Computed values

[r2SCAN+rVV10] HgSrGeSe₄ (Ama2): bulk over shear modulus = 1.94, longitudinal sound speed = 3.25 km/s, transverse sound speed = 1.80 km/s, mean sound speed = 2.00 km/s, Debye temperature = 197 K, minimum lattice thermal conductivity = 0.42 W/(m K)
[r2SCAN+rVV10] CaSr₃Se₄ (Cmmm): bulk over shear modulus = 1.51, longitudinal sound speed = 4.55 km/s, transverse sound speed = 2.70 km/s, mean sound speed = 2.99 km/s, Debye temperature = 289 K, minimum lattice thermal conductivity = 0.58 W/(m K)
[DFT (r2SCAN)] NiAgIn2 (Imm2) (remark: metallic, and in good metals electrons carry most of the heat): bulk over shear modulus = 2.52, longitudinal sound speed = 3.78 km/s, transverse sound speed = 1.92 km/s, mean sound speed = 2.16 km/s, Debye temperature = 241 K, minimum lattice thermal conductivity = 0.60 W/(m K)
[DFT (r2SCAN)] Ni₆Y₂La (P6/mmm) (remark: metallic, and in good metals electrons carry most of the heat): bulk over shear modulus = 2.92, longitudinal sound speed = 4.67 km/s, transverse sound speed = 2.26 km/s, mean sound speed = 2.54 km/s, Debye temperature = 290 K, minimum lattice thermal conductivity = 0.75 W/(m K)
[DFT (r2SCAN)] TiAuGa (P63/mmc) (remark: metallic, and in good metals electrons carry most of the heat): bulk over shear modulus = 2.41, longitudinal sound speed = 4.42 km/s, transverse sound speed = 2.28 km/s, mean sound speed = 2.56 km/s, Debye temperature = 300 K, minimum lattice thermal conductivity = 0.77 W/(m K)
[DFT (r2SCAN)] Sn₂Pt₃Rh₃ (Pmmm) (remark: metallic, and in good metals electrons carry most of the heat): bulk over shear modulus = 2.28, longitudinal sound speed = 4.86 km/s, transverse sound speed = 2.56 km/s, mean sound speed = 2.86 km/s, Debye temperature = 341 K, minimum lattice thermal conductivity = 0.89 W/(m K)
[DFT (r2SCAN)] Re₂Hf (P6₃/mmc) (remark: metallic, and in good metals electrons carry most of the heat): bulk over shear modulus = 3.40, longitudinal sound speed = 4.65 km/s, transverse sound speed = 2.14 km/s, mean sound speed = 2.41 km/s, Debye temperature = 278 K, minimum lattice thermal conductivity = 0.75 W/(m K); vs experiment: Debye temperature = 294 K (calorimetric, low-temperature specific heat)
[DFT (r2SCAN)] AgCa₃C (P-1) (remark: metallic, and in good metals electrons carry most of the heat): bulk over shear modulus = 2.23, longitudinal sound speed = 3.67 km/s, transverse sound speed = 1.95 km/s, mean sound speed = 2.18 km/s, Debye temperature = 214 K, minimum lattice thermal conductivity = 0.46 W/(m K)
[DFT (r2SCAN)] Ru₃Zr₃SiP₂ (P-62m) (remark: metallic, and in good metals electrons carry most of the heat): bulk over shear modulus = 1.99, longitudinal sound speed = 6.76 km/s, transverse sound speed = 3.71 km/s, mean sound speed = 4.13 km/s, Debye temperature = 494 K, minimum lattice thermal conductivity = 1.3 W/(m K)
[DFT (r2SCAN)] Ho8CoGa3 (P63mc) (remark: metallic, and in good metals electrons carry most of the heat): bulk over shear modulus = 1.88, longitudinal sound speed = 3.42 km/s, transverse sound speed = 1.91 km/s, mean sound speed = 2.13 km/s, Debye temperature = 219 K, minimum lattice thermal conductivity = 0.48 W/(m K)
[DFT (r2SCAN)] MnZr₃Sc₃Sb₂ (P-62m) (remark: metallic, and in good metals electrons carry most of the heat): bulk over shear modulus = 2.02, longitudinal sound speed = 4.74 km/s, transverse sound speed = 2.59 km/s, mean sound speed = 2.89 km/s, Debye temperature = 304 K, minimum lattice thermal conductivity = 0.69 W/(m K)
[DFT (r2SCAN)] Sn₂AgBa₂ (C2/m) (remark: metallic, and in good metals electrons carry most of the heat): bulk over shear modulus = 1.80, longitudinal sound speed = 3.01 km/s, transverse sound speed = 1.70 km/s, mean sound speed = 1.89 km/s, Debye temperature = 171 K, minimum lattice thermal conductivity = 0.33 W/(m K)